| crystal | symmetry | case | theory | remark | result | lab value |
|---|---|---|---|---|---|---|
| pyrite-type SiP2 | Pa-3 | - | BLYP | - | a-axis lattice constant 5.870 Å | a = 5.681 Å (diffraction) |
| C15 LuFe2 | Fd-3m | - | revPBE | - | net magnetization 1.07 μB/atom | net moment = 0.967 μB/atom |
| stolzite (PbWO4) | - | - | MS2 | - | formation energy from the elements -1.89 eV per atom | formation enthalpy = -1121.3 kJ/mol (tetragonal, 298 K) |
| 2H-WSe2 | - | - | r²SCAN+D4 | without LO-TO splitting | maximum zone-center phonon frequency (no LO-TO splitting) 310 1/cm | highest zone-centre phonon = 310 cm⁻¹ (resonant Raman scattering) |
| B2 RhGa | Pm-3m | - | r²SCANh | - | a-axis lattice constant 2.993 Å | a = 3.01 Å (CsCl type) |
| cubic perovskite KTaO3 | - | - | DFT-PBEsol | - | highest zone-centre mode frequency (LO/TO splitting included) 789 1/cm | - |
| K2FeGe3Se8 | P2_1, no. 4 | - | DFT-r2SCAN | - | spin moment per Fe atom 3.33 μB | - |
| GaP | - | - | PBE0 | - | high-frequency relative permittivity 8.77 | electronic permittivity = 9.11 |
| kagome FeGe | - | - | DFT-HSE06 | - | formation energy from the elements 0.00 eV per atom | - |
| Ga2SnGeS6 | Fdd2, no. 43 | - | DFT-r2SCAN | - | computed band gap Eg 1.42 eV | - |
| tetragonal zircon BiVO4 | - | - | RPBE | - | formation energy from the elements -1.85 eV per atom | - |
| BaFeSi4O10 | P4/ncc | - | RPBE | - | rigidity modulus μ of the isotropic aggregate 25.6 GPa; Young's modulus (isotropic average) 69.0 GPa; orientation-averaged Poisson's ratio 0.345; C11 154 GPa; C12 66.4 GPa; C13 44.5 GPa | - |
| Be | P6_3/mmc, no. 194 | - | vdW-DF-cx | - | mean atomic volume 8.0 Å³/atom | volume = 8.11 Å³/atom (diffraction) |
| WCl4 | C2/m, no. 12 | - | DFT-HSE06 | - | computed band gap Eg 1.35 eV | - |
| corundum-type Mg4Ta2O9 | P-3c1 | on the r2SCAN structure | PBEsol-1/2 | - | computed band gap Eg 6.23 eV | - |
| orthorhombic LiGaSe2 | - | - | HSEsol | - | computed band gap Eg 3.22 eV | band gap = 3.66 eV (at 80 K, from the optical absorption edge, on a single crystal) |